## ordered Sc₀.₅Al₀.₅N [Pmmn], +3% uniaxial strain along [100]
HSE06 results
theoretical bandgap: 2.02 eV

## Ta6VCr2Co3 [Immm]
r²SCAN+rVV10 results
remark: doubtful
enthalpy of formation: -0.07 eV per atom

## NiAl₅ [P-3m1]
HSE06 results
theoretical bandgap: 0.00 eV

## theta-Al2O3 [C2/m], -1.5% uniaxial strain along [010]
PBEsol results
remark: without LO-TO splitting
highest Γ-point phonon frequency: 822 cm^-1
experiment: unstrained Al2O3 (corundum, R-3c): highest zone-centre phonon = 751 cm⁻¹ (ceramic, Raman backscattering)

## orthorhombic lanthanum scandate [Pnma], +1.6% biaxial strain in the (001) plane
HSE06 results
theoretical minimum direct energy gap: 5.920 eV
ΔE vs. the undeformed cell: 5.657 meV/atom
average in-plane stress (tensile positive): 4.187 GPa
experiment: unstrained LaScO3 (Pnma): band gap = 6.0 eV (onset of optical conductivity)

## GaAl₂BP₄ [R3m], +1.2% biaxial strain in the (0001) plane
HSE06 results
theoretical minimum direct energy gap: 1.678 eV

## Hf₂VNbN₄ [P3m1]
r²SCAN results
atomic volume: 10.6 A^3/atom

## ZrNbW₂N₂ [Amm2]
r²SCAN+SOC results
atomic volume: 13.5 A^3/atom